When Ta2O5 (phase not stated) is measured, the band gap is 3.9 eV. hybrid DFT (HSE06) predicts that Ta₂O₅ in Pmmn has a computed largest gap near E_F of 3.848 eV and a computed E_gap (HOMO-LUMO) of 3.848 eV.
r2SCANh predicts that SrNi2V2O8 in R-3 has a computed largest gap near E_F of 3.695 eV, a computed E_gap (HOMO-LUMO) of 3.695 eV and a largest single-site spin moment (m_max) of 1.700 Bohr magnetons.
RS-DDH gives Cs substituting for Rb in RbTlIn2Cl4 in P2/m (1 in 4) a computed largest gap near E_F of 3.812 eV and a computed E_gap (HOMO-LUMO) of 3.812 eV.
Measurements on undoped Ag2HgSnS4 (wurtzite-stannite, Pmn21) find a band gap of 1.32 eV. hybrid DFT (HSE06) predicts that a Bi_Sn center in Ag₂HgSnS₄ in Pmn2₁ (1 out of 4) has a computed largest gap near E_F of 0.512 eV, a computed E_gap (HOMO-LUMO) of 0.356 eV, a net spin magnetisation per cell of 1 Bohr magnetons and a largest single-site spin moment (m_max) of 0.190 Bohr magnetons.
hybrid DFT (HSE06) gives a Hg_Cd center in RuCd₂C₆N₆ in P-31m (1 out of 6) a computed largest gap near E_F of 3.478 eV and a computed E_gap (HOMO-LUMO) of 3.478 eV.
hybrid DFT (HSE06) gives a Sc_Y× center (site 1 of 2) in Y₂ScInN₄ in Pmm2 (32-atom simulation cell) a computed largest gap near E_F of 1.844 eV and a computed E_gap (HOMO-LUMO) of 1.844 eV.
As measured, undoped BaPdI4O12 (P1) has a band gap of 1.97 eV (UV-vis diffuse reflectance). DD-RSH-CAM predicts that Sn substituting for I (site 3 of 4) in BaPdI4O12 in P1 (12.5% Sn) (remark: doubtful) has a computed largest gap near E_F of 2.876 eV.
hybrid DFT (HSE06) predicts that Ni substituting for Al (6-fold site) in CaAl2SiO6 in Cc (1 in 8) has a computed largest gap near E_F of 2.421 eV, a computed E_gap (HOMO-LUMO) of 2.340 eV, a net spin magnetisation per cell of 3 Bohr magnetons and a largest single-site spin moment (m_max) of 2.144 Bohr magnetons.
In experiments on undoped YNbO4 (C2/c), the optical gap is 4.1 eV (absorbance spectrum). hybrid DFT (HSE06) gives a Bi_Nb center in tetragonal YNbO₄ in I4₁/a (10% Bi doping) a computed largest gap near E_F of 3.660 eV and a computed E_gap (HOMO-LUMO) of 3.660 eV.
DFT (LDA) predicts that SrMg2H6 in P4/mmm has a computed largest gap near E_F of 2.343 eV and a computed E_gap (HOMO-LUMO) of 2.343 eV.
MS-B86bl gives Na₂LiTlCl₆ in R3 (remark: doubtful) a computed largest gap near E_F of 4.005 eV.
DFT-PBEsol gives Ag4TeO4S in P213 a computed largest gap near E_F of 1.005 eV and a computed E_gap (HOMO-LUMO) of 1.005 eV.
DD-RSH-CAM gives a V_Te× center (site 1 of 4) in Mg₃Zn₅Se₄Te₄ in Pm (32-atom simulation cell) a computed largest gap near E_F of 2.240 eV and a computed E_gap (HOMO-LUMO) of 2.240 eV.
DFT (r2SCAN) predicts that a Sn_B center (site 2 of 2) in Al₄B₃As₇ in Imm2 (1 out of 6) has a computed largest gap near E_F of 0.918 eV and a computed E_gap (HOMO-LUMO) of 0.000 eV.
RS-DDH gives Bi₂Si₃O₉ in P6₃/m a computed largest gap near E_F of 6.252 eV and a computed E_gap (HOMO-LUMO) of 6.252 eV.
B3LYP gives a Zn_Cu× center in kapellasite (H₆Cu₃ZnO₆Cl₂) (36-atom simulation cell) (remark: doubtful) a computed largest gap near E_F of 3.475 eV.
hybrid DFT (HSE06) gives In₅Ga₂As₇ in P1 a computed largest gap near E_F of 0.540 eV and a computed E_gap (HOMO-LUMO) of 0.540 eV.
DFT-PBEsol predicts that Ga substituting for Zn (site 3 of 3) in CdZn5Te6 in R3 (1 in 20) has a computed largest gap near E_F of 0.952 eV and a computed E_gap (HOMO-LUMO) of 0.000 eV.
BEEF-vdW predicts that AgPS in Pnma has a computed largest gap near E_F of 0.292 eV and a computed E_gap (HOMO-LUMO) of 0.292 eV.
hybrid DFT (HSE06) predicts that Sn substituting for In in Ag2BiInS4 in Pmn21 (1 in 4) has a computed largest gap near E_F of 0.905 eV, a computed E_gap (HOMO-LUMO) of 0.233 eV, a net spin magnetisation per cell of 1 Bohr magnetons and a largest single-site spin moment (m_max) of 0.142 Bohr magnetons.
hybrid DFT (HSE06) predicts that Sn₄GeTe₅ in C2/m has a computed largest gap near E_F of 0.243 eV and a computed E_gap (HOMO-LUMO) of 0.243 eV.
When undoped Lu2Si2O7 (C2/m) is measured, the optical gap is 7.15 eV (10 K, exciton peak in synchrotron VUV luminescence excitation). DFT-PBEsol predicts that an Ag_Si center in β-Lu₂Si₂O₇ (1 out of 6) has a computed largest gap near E_F of 3.236 eV and a computed E_gap (HOMO-LUMO) of 0.171 eV.
hybrid DFT (HSE06) gives a Hg_Na center in K₂NaAlP₂ in Ibam (25% Hg doping) a computed largest gap near E_F of 0.873 eV and a computed E_gap (HOMO-LUMO) of 0.000 eV.
hybrid DFT (HSE06) predicts that a S_As center in Zn₂Si₂P₃As in C2 (1 out of 4) has a computed largest gap near E_F of 1.710 eV and a computed E_gap (HOMO-LUMO) of 0.000 eV.